With DFT (PBEsol), we obtain for Pd (Fm-3m) a longitudinal speed of sound in a polycrystal of 4.782 km/s, a transverse speed of sound in a polycrystal of 2.073 km/s and an elastic Debye temperature of 285.4 K. When it is measured, the longitudinal speed of sound is 4.57 km/s (ultrasonic), the transverse speed of sound is 1932 m/s (polycrystal, 293 K) and the Debye temperature is 274 K (bulk value).
Calculations on CsCl-type PdCa (Pm-3m) with PET-OMAD-S (machine-learned potential) yield a longitudinal speed of sound in a polycrystal of 3.808 km/s, a transverse speed of sound in a polycrystal of 1.790 km/s and an elastic Debye temperature of 218.0 K.
Calculations on Mg2 Tl1 Y3 (P-3m1) with DFT-LDA yield a longitudinal speed of sound in a polycrystal of 4.054 km/s, a transverse speed of sound in a polycrystal of 2.234 km/s and an elastic Debye temperature of 252.7 K.
With DFT (PBEsol), we obtain for rock-salt MgSe (under +5.4% shear between [110] and [001]) a longitudinal speed of sound in a polycrystal of 5.410 km/s, a transverse speed of sound in a polycrystal of 3.229 km/s and an elastic Debye temperature of 390.6 K.
Calculations on In1 Pd1 (Pm-3m) with PET-OMAD-S (machine-learned potential) yield a longitudinal speed of sound in a polycrystal of 4.029 km/s, a transverse speed of sound in a polycrystal of 1.825 km/s and an elastic Debye temperature of 237.6 K.
With DFT (PBEsol), we obtain for L12 ZnPt3 (Pm-3m) a longitudinal speed of sound in a polycrystal of 4.390 km/s, a transverse speed of sound in a polycrystal of 2.110 km/s and an elastic Debye temperature of 289.4 K.
With DFT (PBEsol), we obtain for Al3 Ba1 Ge3 H3 Sr2 (R3) a longitudinal speed of sound in a polycrystal of 4.936 km/s, a transverse speed of sound in a polycrystal of 3.064 km/s and an elastic Debye temperature of 374.2 K.
With DFT (PBEsol), we obtain for zinc-blende AlSb (under uniaxial strain of +1.5% in the [001] direction) a longitudinal speed of sound in a polycrystal of 4.652 km/s, a transverse speed of sound in a polycrystal of 2.627 km/s and an elastic Debye temperature of 282.1 K. Measurements on unstrained AlSb (F-43m) find a longitudinal speed of sound of 4.85 km/s (298 K), a transverse speed of sound of 2.84 km/s and a Debye temperature of 292 K (referred to 0 K).
With DFT (PBEsol), we obtain for Al1 B1 N2 (P3m1) (biaxially strained by +2.4% in the (10-10) plane) a longitudinal speed of sound in a polycrystal of 11.00 km/s, a transverse speed of sound in a polycrystal of 6.322 km/s and an elastic Debye temperature of 1024 K.
Calculations on ordered Al0.75In0.25N (Cm) with DFT (PBEsol) yield a longitudinal speed of sound in a polycrystal of 8.271 km/s, a transverse speed of sound in a polycrystal of 4.587 km/s and an elastic Debye temperature of 671.3 K.
Calculations on Al2 Cu1 Pt1 (P3m1) with DFT (PBEsol) yield a longitudinal speed of sound in a polycrystal of 4.648 km/s, a transverse speed of sound in a polycrystal of 2.192 km/s and an elastic Debye temperature of 302.2 K.
Calculations on γ-CuI with vdW-DF yield a longitudinal speed of sound in a polycrystal of 2.986 km/s, a transverse speed of sound in a polycrystal of 1.398 km/s and an elastic Debye temperature of 148.6 K. As measured, CuI (F-43m) has a longitudinal speed of sound of 2.797 km/s (zincblende, single crystal, 300 K, Hill average of single-crystal constants, ultrasonic pulse) and a Debye temperature of 181 K (zincblende).
Calculations on cubic Mg2Sn with DFT (PBEsol) (remark: doubtful: differences from other cells or methods may come from unequal k-meshes, smearings or other settings) yield a longitudinal speed of sound in a polycrystal of 4.785 km/s, a transverse speed of sound in a polycrystal of 2.830 km/s and an elastic Debye temperature of 316.9 K. Experimentally, Mg2Sn (Fm-3m) has a Debye temperature of 240 K.
With DFT (PBEsol), we obtain for N2 Si1 Zn1 (R-3m) (biaxially strained by +1.6% in the (0001) plane) a longitudinal speed of sound in a polycrystal of 8.122 km/s, a transverse speed of sound in a polycrystal of 4.476 km/s and an elastic Debye temperature of 720.8 K.
Calculations on B2 CuSc with MACE-MPA-0 (machine-learned potential) yield a longitudinal speed of sound in a polycrystal of 5.111 km/s, a transverse speed of sound in a polycrystal of 2.852 km/s and an elastic Debye temperature of 365.2 K.
With DFT (PBEsol), we obtain for Y3Ag2Ir (P-3m1) a longitudinal speed of sound in a polycrystal of 4.078 km/s, a transverse speed of sound in a polycrystal of 2.040 km/s and an elastic Debye temperature of 245.0 K.
With DFT (PBEsol), we obtain for C2 Hf1 Si1 (P3m1) (under uniaxial strain of -1.6% in the [1-100] direction) a longitudinal speed of sound in a polycrystal of 5.862 km/s, a transverse speed of sound in a polycrystal of 2.830 km/s and an elastic Debye temperature of 403.1 K.
Calculations on sphalerite (ZnS) with DFT (PBEsol) yield a longitudinal speed of sound in a polycrystal of 5.441 km/s, a transverse speed of sound in a polycrystal of 2.859 km/s and an elastic Debye temperature of 355.1 K. Measurements on it find a longitudinal speed of sound of 5.38 km/s (sphalerite), a transverse speed of sound of 2.56 km/s (sphalerite) and a Debye temperature of 315 K (cubic, 300 K).
Calculations on epsilon-FeSi (P213) with DFT (PBEsol) yield a longitudinal speed of sound in a polycrystal of 8.253 km/s, a transverse speed of sound in a polycrystal of 4.840 km/s and an elastic Debye temperature of 725.1 K. In the lab, FeSi (P213) shows a Debye temperature of 520 K.
Calculations on Br2 Cl1 Cs3 (P-3m1) with DFT-LDA yield a longitudinal speed of sound in a polycrystal of 2.836 km/s, a transverse speed of sound in a polycrystal of 1.602 km/s and an elastic Debye temperature of 163.8 K.
Calculations on RuSe2 (Pa-3) (at 1.5 GPa) with PET-OMAD-S (machine-learned potential) yield a longitudinal speed of sound in a polycrystal of 5.885 km/s, a transverse speed of sound in a polycrystal of 3.510 km/s and an elastic Debye temperature of 449.3 K.
With DFT (PBEsol), we obtain for Nb3 Sb1 (Pm-3n) a longitudinal speed of sound in a polycrystal of 5.775 km/s, a transverse speed of sound in a polycrystal of 3.125 km/s and an elastic Debye temperature of 396.6 K. Measurements on it find a Debye temperature of 345 K (by calorimetry).
Calculations on cubic BaCl2 (Fm-3m) with PET-OMAD-S+D3(BJ) (machine-learned potential) yield a longitudinal speed of sound in a polycrystal of 3.510 km/s, a transverse speed of sound in a polycrystal of 1.459 km/s and an elastic Debye temperature of 157.0 K.
With PET-OMAD-S (machine-learned potential), we obtain for B3 BeSe (at 12 GPa) a longitudinal speed of sound in a polycrystal of 6.413 km/s, a transverse speed of sound in a polycrystal of 3.461 km/s and an elastic Debye temperature of 467.0 K.
With SevenNet-0 (machine-learned potential), we obtain for B2 AlRu a longitudinal speed of sound in a polycrystal of 5.697 km/s, a transverse speed of sound in a polycrystal of 2.713 km/s and an elastic Debye temperature of 380.6 K.
Calculations on MgAgAs-type LuAuSn with PET-OMAD-S (machine-learned potential) yield a longitudinal speed of sound in a polycrystal of 3.513 km/s, a transverse speed of sound in a polycrystal of 1.824 km/s and an elastic Debye temperature of 211.8 K.
Calculations on ordered Ta0.75Nb0.25 (Fm-3m) with DFT (PBEsol) yield a longitudinal speed of sound in a polycrystal of 4.380 km/s, a transverse speed of sound in a polycrystal of 2.048 km/s and an elastic Debye temperature of 263.8 K. Experiment gives Ta0.75Nb0.25 (alloy, Im-3m) a Debye temperature of 260 K.
With DFT (PBEsol), we obtain for GaAl2PSb2 (Cm) a longitudinal speed of sound in a polycrystal of 5.024 km/s, a transverse speed of sound in a polycrystal of 2.833 km/s and an elastic Debye temperature of 317.6 K.
Calculations on galena (PbS) (Fm-3m) with DFT (PBEsol) yield a longitudinal speed of sound in a polycrystal of 3.669 km/s, a transverse speed of sound in a polycrystal of 2.067 km/s and an elastic Debye temperature of 231.9 K. Experiment gives it a longitudinal speed of sound of 3460 m/s (NaCl type), a transverse speed of sound of 1840 m/s (cubic, 298 K) and a Debye temperature of 229 K (rock salt, 300 K).
Calculations on B3 Ga1 P4 (P-43m) with PET-OMAD-S (machine-learned potential) yield a longitudinal speed of sound in a polycrystal of 8.690 km/s, a transverse speed of sound in a polycrystal of 5.232 km/s and an elastic Debye temperature of 723.8 K.
Calculations on InB3P4 (P-43m) with PET-OMAD-S (machine-learned potential) yield a longitudinal speed of sound in a polycrystal of 7.552 km/s, a transverse speed of sound in a polycrystal of 4.285 km/s and an elastic Debye temperature of 580.1 K.
With PET-OMAD-S (machine-learned potential), we obtain for C15 CaIr2 (Fd-3m) a longitudinal speed of sound in a polycrystal of 4.379 km/s, a transverse speed of sound in a polycrystal of 2.212 km/s and an elastic Debye temperature of 284.6 K.